| crystal | space group | case | functional | remark | result | lab value |
|---|---|---|---|---|---|---|
| orthorhombic TaVIn | Imma, No. 74 | - | r²SCAN | - | density of states within about 0.2 eV of the Fermi level 0.772 states/eV per atom | - |
| Sb3Ga2N4As | R3m | - | WC | doubtful: it relaxed to a cell whose proportions differ from the given one's by over 8% | density of states within about 0.2 eV of the Fermi level 0.293 states/eV per atom | - |
| D022 NbNi3 | - | - | HSE06 | - | density of states within about 0.2 eV of the Fermi level 0.275 states/eV per atom; mean Fermi velocity 5.997 10⁵ m/s | - |
| tetragonal NiCuSn | I4/mmm, No. 139 | - | r²SCAN | - | density of states within about 0.2 eV of the Fermi level 0.396 states/eV per atom | - |
| SrSn2Sb2 | R-3m | on the lattice of SrAl2Sb2 | SCAN | - | density of states within about 0.2 eV of the Fermi level 0.333 states/eV per atom | - |
| orthorhombic La2Ir2Ni | Immm, No. 71 | under biaxial strain of +3% in the (001) plane | r²SCAN | - | density of states within about 0.2 eV of the Fermi level 0.477 states/eV per atom; energy relative to the unstrained cell 23.87 meV/atom; mean in-plane stress, positive in tension 5.808 GPa | - |
| rhombohedral PdSnF6 | R-3, No. 148 | under biaxial strain of +1.5% in the (0001) plane | rSCAN | - | density of states within about 0.2 eV of the Fermi level 0.868 states/eV per atom | - |
| cubic TiPdNiAl | F-43m, No. 216 | - | LDA (VWN) | - | density of states within about 0.2 eV of the Fermi level 0.866 states/eV per atom; mean Fermi velocity 2.920 10⁵ m/s | - |
| tetragonal ZrTaRu | I4mm, No. 107 | - | HSE12s | - | density of states within about 0.2 eV of the Fermi level 0.292 states/eV per atom; mean Fermi velocity 7.153 10⁵ m/s | - |
| trigonal La2Au | P-3m1, No. 164 | - | SOGGA | - | density of states within about 0.2 eV of the Fermi level 1.143 states/eV per atom; Drude plasma energy (mean over directions) 3.383 eV; Drude plasma energy (in the basal plane) 3.251 eV; Drude plasma energy (along c) 3.632 eV; resistivity times mean free path, ρλ (mean over directions) 17.27 10⁻¹⁶ Ω m²; resistivity times mean free path, ρλ (in the basal plane) 18.63 10⁻¹⁶ Ω m² | - |
| tetragonal MoNi | P4/nmm, No. 129 | lattice fixed to that of TaNi | r2SCAN+rVV10 | - | density of states within about 0.2 eV of the Fermi level 1.367 states/eV per atom; mean Fermi velocity 2.118 10⁵ m/s | - |
| cubic Cr2Co | Fd-3m, No. 227 | - | mBEEF | doubtful: the average over energy may be far from the value at the Fermi level itself, and can even change the other way | density of states within about 0.2 eV of the Fermi level 0.867 states/eV per atom | - |
| hexagonal SrAg5 | P6/mmm, No. 191 | lattice fixed to that of SrMg5 | LDA | - | density of states within about 0.2 eV of the Fermi level 0.399 states/eV per atom | - |
| rhombohedral PtNi2Si4 | R-3m, No. 166 | - | LDA (VWN) | - | density of states within about 0.2 eV of the Fermi level 0.271 states/eV per atom | - |
| orthorhombic SrCd2O3 | Cmmm, No. 65 | - | GGA-PBEsol | - | density of states within about 0.2 eV of the Fermi level 0.138 states/eV per atom | - |
| rhombohedral LaCuAs2 | R-3m, No. 166 | - | HSE06 | - | density of states within about 0.2 eV of the Fermi level 0.386 states/eV per atom | - |
| cubic LiRhIn2 | Fm-3m, No. 225 | - | r2SCAN+SOC | - | density of states within about 0.2 eV of the Fermi level 0.352 states/eV per atom; mean Fermi velocity 9.360 10⁵ m/s | - |
| orthorhombic PdSe2F | C222_1, No. 20 | - | r2SCAN+rVV10 | - | density of states within about 0.2 eV of the Fermi level 0.487 states/eV per atom | - |
| TiCoIrAl | Pmmm | - | r²SCAN | - | density of states within about 0.2 eV of the Fermi level 0.330 states/eV per atom; mean Fermi velocity 4.088 10⁵ m/s; spin polarisation near the Fermi level 90.91 %; largest spin moment on one atom 1.313 μB | - |
| tetragonal Cu5SbTe2 | I4/mmm, No. 139 | - | rVV10 | - | density of states within about 0.2 eV of the Fermi level 0.406 states/eV per atom; shear modulus (Hill average) 17.75 GPa; Young's modulus (Hill average) 47.13 GPa; elastic constant C11 82.75 GPa; elastic constant C12 37.07 GPa; elastic constant C13 31.87 GPa | - |
| hexagonal Sc2InN | P6_3/mmc, No. 194 | - | GGA-PBEsol | - | density of states within about 0.2 eV of the Fermi level 0.542 states/eV per atom; shear modulus (Hill average) 74.28 GPa; Young's modulus (Hill average) 181.5 GPa; elastic constant C11 220.2 GPa; elastic constant C12 62.95 GPa; elastic constant C13 49.24 GPa | - |
| trigonal Ni3CuAl2 | P3m1, No. 156 | - | GGA-PBEsol | - | density of states within about 0.2 eV of the Fermi level 0.919 states/eV per atom; spin polarisation near the Fermi level -18.12 %; shear modulus (Hill average) 56.53 GPa; Young's modulus (Hill average) 150.9 GPa; elastic constant C11 220.4 GPa; elastic constant C12 120.8 GPa | - |
| rhombohedral InGa3AsBi3 | R3m, No. 160 | lattice fixed to that of InGa3AsSb3 | r²SCAN | - | density of states within about 0.2 eV of the Fermi level 0.093 states/eV per atom | - |
| hexagonal Sc3Sn | P6_3/mmc, No. 194 | - | r²SCAN | - | density of states within about 0.2 eV of the Fermi level 1.642 states/eV per atom | - |
| tetragonal Ca2RuNiGe2 | P-4m2, No. 115 | - | HSE06 | - | density of states within about 0.2 eV of the Fermi level 0.415 states/eV per atom; shear modulus (Hill average) 44.39 GPa; Young's modulus (Hill average) 109.2 GPa; elastic constant C11 157.3 GPa; elastic constant C12 47.80 GPa; elastic constant C13 46.90 GPa | - |
| tetragonal AuAg2Zn | P4/mmm, No. 123 | lattice fixed to that of AuCu2Zn | HISS | - | density of states within about 0.2 eV of the Fermi level 0.248 states/eV per atom; mean Fermi velocity 11.37 10⁵ m/s | - |
| dhcp palladium | - | under uniaxial strain of +1.6% in the [11-20] direction, other dimensions fixed | vdW-DF-cx | - | density of states within about 0.2 eV of the Fermi level 2.211 states/eV per atom; mean Fermi velocity 2.309 10⁵ m/s; energy relative to the unstrained cell 2.941 meV/atom; uniaxial stress, positive in tension 3.870 GPa | - |
| orthorhombic HfVB2 | Amm2, No. 38 | - | WC | - | density of states within about 0.2 eV of the Fermi level 0.430 states/eV per atom; mean Fermi velocity 3.902 10⁵ m/s | - |
| orthorhombic Ni2Al | Cmc2_1, No. 36 | - | LDA | - | density of states within about 0.2 eV of the Fermi level 0.714 states/eV per atom | - |
| tetragonal Ti3Zn2Si | P4/mmm, No. 123 | lattice fixed to that of Ti3Zn2Ga | LAK | - | density of states within about 0.2 eV of the Fermi level 0.962 states/eV per atom | - |
| Ti3Cu4 | I4/mmm | - | GGA-PBEsol | - | density of states within about 0.2 eV of the Fermi level 0.536 states/eV per atom; spin polarisation near the Fermi level 3.19 %; largest spin moment on one atom 0.251 μB | ordered moment 0.17 μB (single crystal, for Ti, 5 K, single-crystal neutron diffraction) |
| orthorhombic MgZr3N | Pmmm, No. 47 | under 4 GPa pressure | r²SCAN | - | density of states within about 0.2 eV of the Fermi level 0.514 states/eV per atom | - |